Q: What does r2SCAN meta-GGA give for monoclinic SnSi<sub>23</sub>O<sub>48</sub> (C2)?
A: The enthalpy of formation is -3.0 eV/atom.

Q: What does r2SCAN meta-GGA give for the (310) tetragonal Ni<sub>4</sub>ZrSi<sub>2</sub> surface (P4<sub>2</sub>/mnm) (ISPIN = 1)?
A: The work function is 4.4 eV.

Q: What does r2SCAN+rVV10 give for the (210) cubic GaBiBa<sub>2</sub>O<sub>6</sub> surface (Fm-3m)?
A: The surface energy per unit area is 1.3 J/m².

Task: estimate the r2SCAN, with faces that a learned potential relaxed and DFT didn't result for cubic NbPbF<sub>7</sub> (Pa-3).
Answer: formation energy of a 5 nm nanoparticle from MLIP-relaxed slabs (no DFT relaxation) -3.123 eV/atom

Q: What does HSE06 hybrid DFT give for monoclinic copper germanium sulfide?
A: The calculated lowest direct bandgap is 1.20 eV.
In experiments on it, the band gap is 1.59 eV (exciton photoluminescence).

Q: What does HSE06 hybrid DFT give for monoclinic GaNH<sub>2</sub>F<sub>2</sub> (Cc)?
A: The calculated lowest direct bandgap is 6.16 eV and the calculated electronic band gap E<sub>g</sub> with SOC included is 6.16 eV.

Task: estimate the r2SCAN+rVV10 result for tetragonal CdHgS<sub>2</sub> (I-42d).
Answer: ionisation energy of a hydrogen-like donor 5.6 meV, donor Bohr radius 90.4 Å and static dielectric constant for point-charge screening 14.3

Q: What does r2SCAN meta-GGA give for Sr3Mg4ON4 (R-3m)?
A: The bulk modulus B is 100 GPa.

Q: What does r2SCAN meta-GGA give for KLaZr7O16 (R3)?
A: The calculated bandgap energy is 4.6 eV.

Task: estimate the r2SCAN meta-GGA result for tetragonal Nb<sub>2</sub>TaC<sub>3</sub> (I4/mmm).
Answer: bulk modulus B 321 GPa

Q: What does HSE06+D3 give for rhombohedral MnZnTe<sub>2</sub> (R3m)?
A: The site magnetic moment (max.) is 4.43 Bohr magnetons, the μ<sub>0M</sub> is 0.00 T and the lowest energy among non-FM spin configurations, referenced to FM is -54 meV per magnetic atom.

Q: What does r2SCAN meta-GGA give for triclinic Ga<sub>12</sub>O<sub>17</sub> (P-1)?
A: The G is 77 GPa and the Young's modulus E is 200 GPa.

Task: estimate the r2SCAN meta-GGA result for LaZr3N4 (Pm-3m).
Answer: net magnetic moment μ 0.0 Bohr magnetons per atom

Task: estimate the r2SCAN meta-GGA result for the (11-1) monoclinic RuBiSe surface (P2<sub>1</sub>/c).
Answer: surface energy per unit area 1.0 J/m²

Task: estimate the r2SCAN meta-GGA result for orthorhombic Au<sub>2</sub>Gd<sub>4</sub>O<sub>9</sub> (Pbcn).
Answer: calculated bandgap energy 2.5 eV

Task: estimate the r2SCAN+rVV10 result for orthorhombic NiYSi<sub>2</sub> (Cmcm).
Answer: enthalpy of formation -0.9 eV/atom